trigonal Sc₂InGaO₆ in #164 by DD-r2SCANH → theoretical minimum vertical band gap 4.730 eV
orthorhombic BaCaCdAg in #38 by DFT-PBEsol → bulk modulus B 25 GPa
RbAsTe2 in R3m by PET-OMAD-S (machine-learned potential) (remark: without LO-TO splitting) → highest-frequency Γ mode without LO–TO splitting 173 cm⁻¹
orthorhombic Rh₂Ni₃ in #71, -1% (100) biaxial strain by SevenNet-l3i5 (machine-learned potential) → strain energy per atom 2.759 meV/atom, avg. in-plane stress (+ = tension) -3.536 GPa
orthorhombic BaSrAl₄S₄Se₄ in #21 by PET-OMat-S+D3(BJ) (machine-learned potential) → average volume per atom 26 Å^3/atom
BaPdSb2 in Cmcm by DFT (r2SCAN) → lowest ω_opt(Γ) (< 0 if imaginary) 45.61 cm⁻¹
tetragonal Al₄P₃As in #121, [001] axis strained by +2.4%, remaining dimensions unchanged by DFT (LDA) → strain energy per atom 4.585 meV/atom, applied uniaxial stress (σ > 0 for tension) 3.010 GPa
orthorhombic Ga₂SeTe₂ in #44, +2% (001) biaxial strain by LC-ωPBE → theoretical bandgap energy 6.4 eV; vs experiment: unstrained Ga2SeTe2 (defect zincblende, vacancies without long-range order, F-43m): band gap = 1.27 eV (optical transmission and reflectance)